DFT (LDA) run on rhombohedral InAl4PSb4 (R3m, rhombohedral) (remark: doubtful: it includes the strain energy of another functional's geometry) finished: formation energy = -0.17 eV/atom
HSE03 run on rhombohedral Ni2Cu4Al (R3m, rhombohedral), -1.6% biaxial strain in the (0001) plane finished: calculated band gap = 0.00 eV
DFT-PBEsol run on orthorhombic TiCo4Ga3 (Pmmm, orthorhombic) finished: volume = 11.8 Å³/atom
DFT-HSE06 run on N-Nb2O5 (C2/m), -2% biaxial strain in the (001) plane finished: calculated smallest direct gap = 3.720 eV, energy relative to the unstrained cell = 15.08 meV/atom, mean in-plane stress, positive in tension = -8.648 GPa [experimental value: unstrained Nb2O5 (orthorhombic T-phase, Pbam): band gap 3.42 eV (powder, UV-vis spectroscopy)]
DSH run on tetragonal CFN (I4mm, tetragonal) finished: calculated smallest direct gap = 11.34 eV
DFT (LDA) run on monoclinic PNO2Cl6 (C2/m, monoclinic) (remark: doubtful) finished: hole mass (harmonic mean over directions) = 2.307 m_e
DFT-r2SCAN run on monoclinic Na2YSbTe4 (P2/m, monoclinic) finished: volume = 31.8 Å³/atom
MACE-MPA-0 (machine-learned potential) run on hexagonal Ti4InAs3 (P63/mmc, hexagonal) finished: volume = 18.1 Å³/atom
LAK run on Sc2Cu2Sn (P4/mbm) (remark: doubtful) finished: density of states within about 0.2 eV of the Fermi level = 0.395 states/eV per atom
HSEsol run on monoclinic CsBi4Te6 (C2/m, monoclinic), +2% biaxial strain in the (100) plane, other dimensions held finished: calculated smallest direct gap = 0.843 eV [experimental value: unstrained CsBi4Te6 (C2/m): band gap 0.1 eV (approximate value)]
PET-OMat-S (machine-learned potential) run on orthorhombic Ga4AlAsSb4 (Imm2, orthorhombic) (remark: without LO-TO splitting) finished: highest zone-center phonon = 328 cm-1
SevenNet-0 (machine-learned potential) run on GaGdO3 (Cmcm) finished: lowest optical phonon at the zone centre (negative if imaginary) = 73.82 cm⁻¹
DFT-r2SCAN run on Zn8S5Se2Te (P3m1), -0.75% biaxial strain in the (0001) plane finished: onset of strong absorption (10 per μm) = 3.555 eV, reflectance at 589 nm = 20.68 %, refractive index at 589 nm = 2.668, extinction coefficient at 589 nm = 0.023, refractive index at 193 nm = 2.485, extinction coefficient at 193 nm = 2.293
MACE-MPA-0+D3(BJ) (machine-learned potential) run on monoclinic SnPtSSe3 (Pm, monoclinic) finished: bulk modulus = 43 GPa
HSE12 run on trigonal Hf2NbS3Te3 (P3m1, trigonal) finished: calculated band gap = 0.00 eV
EAM (force field) run on tetragonal Pd3Co3Ni (I4mm, tetragonal) finished: bulk modulus = 177 GPa
HSE06+D3(BJ) run on monoclinic C28H16S2 (P21/c, monoclinic), at 4.5 GPa finished: calculated band gap = 2.10 eV
DFT-r2SCAN run on orthorhombic VCo2 (Immm, orthorhombic) (remark: doubtful) finished: Poisson's ratio (Hill average) = 0.312, longitudinal speed of sound in a polycrystal = 6.183 km/s, transverse speed of sound in a polycrystal = 3.229 km/s, elastic Debye temperature = 477.3 K
WC run on Ni3In4Sn (P4mm) (remark: doubtful) finished: density of states within about 0.2 eV of the Fermi level = 0.483 states/eV per atom
PBEsol+DMFT run on monoclinic MoAu4 (C2/m, monoclinic), +2% biaxial strain in the (010) plane finished: largest lasting moment of a d shell in the paramagnet = 1.650 μB, largest instantaneous moment of a d shell = 2.431 μB
DFT-r2SCAN run on orthorhombic Hf3Nb3Pt2 (Pmm2, orthorhombic), -3% uniaxial strain along [010] finished: lattice constant a = 5.250 Å, lattice constant b = 5.171 Å, lattice constant c = 5.293 Å, density = 13.92 g/cm³, mean distance to the nearest neighbour = 2.679 Å, shortest distance from Nb to its first shell of neighbours = 2.618 Å
DFT-r2SCAN run on orthorhombic PbCdSn2Te4 (Imma, orthorhombic) finished: density of states within about 0.4 eV of the Fermi level = 0.180 states/eV per atom
MACE-MPA-0 (machine-learned potential) run on monoclinic LuAu4 (C2/m, monoclinic) finished: volume = 18.9 Å³/atom
DFT-HSE06 run on monoclinic Ge2MnSe4 (C2/m, monoclinic), spins parallel finished: magnetic moment = 0.50 μB/atom
MACE-MPA-0 (machine-learned potential) run on MnRu2PtNi4 (P4/mmm) finished: bulk modulus = 222 GPa
r²SCAN+rVV10 run on cubic HfScIr2 (Pm-3m, cubic) finished: density of states within about 0.4 eV of the Fermi level = 0.673 states/eV per atom, energy relative to the Fm-3m order = 3.845 meV/atom
DFT-HSE06 run on tetragonal KNaCdSnS4 (I-4, tetragonal) finished: calculated band gap = 3.11 eV
DFT-r2SCAN run on HfSiO4 (I41/amd), +0.5% biaxial strain in the (001) plane finished: calculated band gap = 5.97 eV [experimental value: unstrained HfSiO4 (amorphous): band gap 6.0 eV]
DFT-HSE06 run on Cs4IrS4 (C2/m) (remark: not the ground state) finished: volume = 36.6 Å³/atom
DFT-PBEsol run on tetragonal Sc3B2N5 (I-4m2, tetragonal) finished: volume = 10.4 Å³/atom
DFT-PBEsol run on tetragonal Ba2CdIn7 (P-4m2, tetragonal) finished: density of states within about 0.2 eV of the Fermi level = 0.332 states/eV per atom
MACE-MPA-0 (machine-learned potential) run on orthorhombic Nb5Ir (Cmmm, orthorhombic), at 4 GPa finished: volume = 17.1 Å³/atom